Within HSE06 hybrid DFT, AlBP2(100) surface in Pmn2_1, No. 31 (5.2 Å film) is found to have a calculated min. direct gap of 1.367 eV.

Within EV93, ordered InAs0.4Sb0.6(010) surface in Cm, No. 8 (6.7 Å film) is found to have a calculated min. direct gap of 0.812 eV. Experimentally, bulk InAs0.4Sb0.6 (alloy, F-43m) has an optical gap of 0.1 eV (298 K, approximate composition of gap minimum; may be raised by Moss-Burstein shift, optical absorption).

Within HSE12, a two-dimensional (2D) nanosheet of silicon phosphide in R3m, No. 160 (4 layers) is found to have a calculated min. direct gap of 2.836 eV. When bulk SiP (Cmc21) is measured, the band gap is 1.71 eV.

Ba2CdB2O6 in C2/m, No. 12 was studied in r2SCAN+D3(BJ)+SOC, where its calculated min. direct gap equals 4.033 eV.

Within HSE06+D3, a two-dimensional (2D) nanosheet of HfS2Cl2 in C2/m, No. 12 (1 layer) is found to have a calculated min. direct gap of 2.895 eV.

Within HSE06 hybrid DFT, CaLa2ZrO6 in R-3, No. 148 is found to have a calculated min. direct gap of 5.941 eV.

Within HSE06 hybrid DFT, the (110) surface of BeHgS2 in I-42d (5.8 Å film) is found to have a calculated min. direct gap of 3.299 eV.

NaAgF2(100) surface in C2/m, No. 12 (10.9 Å film) was studied in HSEsol, where its calculated min. direct gap equals 3.926 eV.

ordered Sn0.2Ge0.8Se0.4Te0.6(11-20) surface in R3m, No. 160 (4.1 Å film) was studied in HSE12, where its calculated min. direct gap equals 1.517 eV.

Within HSE06 hybrid DFT, CaLaAgTe3(001) surface in P2_1/m, No. 11 (9.5 Å film) is found to have a calculated min. direct gap of 1.523 eV.

Cu2SnS2Se(110) surface in Cmc2_1, No. 36 (11.6 Å film) was studied in N12-SX, where its calculated min. direct gap equals 0.641 eV.

LiCaAs(001) surface in Pnma, No. 62 (11.8 Å film) was studied in HISS, where its calculated min. direct gap equals 1.417 eV.

ordered In0.375Ga0.625Se0.5S0.5 in Pm, No. 6 was studied in N12, where its calculated min. direct gap equals 1.035 eV.

Within r2SCAN+rVV10, a two-dimensional (2D) nanosheet of ordered MoSe0.5S1.5 in Pm, No. 6 (1 layer) is found to have a calculated min. direct gap of 1.844 eV.

Within HSEsol, Ga2AlSb3(100) surface in Cmc2_1, No. 36 (13.0 Å film) is found to have a calculated min. direct gap of 1.611 eV.

LuBiO3(11-20) surface in R3c, No. 161 (11.8 Å film) was studied in HSE06 hybrid DFT, where its calculated min. direct gap equals 3.861 eV.

Within DFT (PBEsol), KTlO2(11-20) surface in R-3m, No. 166 (6.9 Å film) is found to have a calculated min. direct gap of 1.521 eV.

InGa5N6 in C2, No. 5 was studied in PBEsol+D3(BJ), where its calculated min. direct gap equals 1.280 eV.

Within HSE06 hybrid DFT, ordered Mg0.75Zn0.25O(100) surface in P4/nmm, No. 129 (6.0 Å film) is found to have a calculated min. direct gap of 2.760 eV.

Within mTASK, Sb2OS2 in Cmc21 is found to have a calculated min. direct gap of 1.216 eV.

RbLiSnF6 in P312, No. 149 was studied in HSE12, where its calculated min. direct gap equals 8.704 eV.

Within HSEsol, ordered Cs0.5Rb0.5SbS2(100) surface in C2, No. 5 (7.9 Å film) is found to have a calculated min. direct gap of 2.760 eV.

Within HSE06 hybrid DFT, zinc molybdate(110) surface in P2/c, No. 13 (10.8 Å film) is found to have a calculated min. direct gap of 4.152 eV. Measurements on bulk ZnMoO4 (wolframite, P2/c) find a band gap of 3.22 eV.

ordered PbS0.25Se0.75(010) surface in C2/m, No. 12 (8.6 Å film) was studied in DFT-LDA, where its calculated min. direct gap equals 1.015 eV.

Within HSE12s, CsNa2F3(010) surface in Immm, No. 71 (11.4 Å film) is found to have a calculated min. direct gap of 7.122 eV.

Within HSE06 hybrid DFT, InAlBP3 in Imm2, No. 44 is found to have a calculated min. direct gap of 1.211 eV.

Within HSE06 hybrid DFT, CaCuBi(010) surface in Pnma, No. 62 (9.2 Å film) is found to have a calculated min. direct gap of 0.277 eV.

ordered In0.4Ga0.6As0.2Sb0.8(11-20) surface in R3m, No. 160 (6.6 Å film) was studied in HSEsol, where its calculated min. direct gap equals 0.940 eV.

Within r2SCAN+D3(BJ)-ATM+SOC, hexagonal lanthana in P-3m1, No. 164 is found to have a calculated min. direct gap of 4.322 eV. When La2O3 (C-form, Ia-3) is measured, the optical gap is 5.6 eV (film, onset of strong absorption, UV absorption edge).

Within HISS, the (001) surface of La2GaN3 in C2/c (17.8 Å film) is found to have a calculated min. direct gap of 2.946 eV.

A two-dimensional (2D) nanosheet of AsSeCl in C2/m, No. 12 (1 layer) was studied in HSE06+D3, where its calculated min. direct gap equals 1.946 eV and its hole effective mass mh* harmonically averaged over directions equals 0.738 m₀.

CaZnAs in C2/m, No. 12 was studied in SG4, where its calculated min. direct gap equals 0.732 eV.